First-principles data

Fe1 La4 S10 Sb2 (Pbcm); HSE06, corrected for spin-orbit coupling; ΔEf: -1.61 eV/atom
chalcopyrite silver aluminium telluride; rVV10; ΔEf: -0.32 eV/atom
D023 HfAl3 (I4/mmm); revPBE+D3; ΔEf: -0.42 eV/atom [experiment: formation enthalpy -148 kJ/mol (powder, 300 K, high-temperature direct drop calorimetry)]
europium iron garnet (Ia-3d); GGA-PBE; ΔEf: -1.95 eV/atom